* Mg2InSbN4 (space group Pmn21, #31), Ag_Mg defect, 1 in 16: DFT (r2SCAN) calculated maximum gap around the Fermi energy 0.672 eV, calculated occupied-unoccupied gap 0.198 eV
* rocksalt KBr: GW (G₀W₀@r2SCAN) calculated maximum gap around the Fermi energy 6.950 eV, calculated occupied-unoccupied gap 6.950 eV [measured: band gap = 7.4 eV]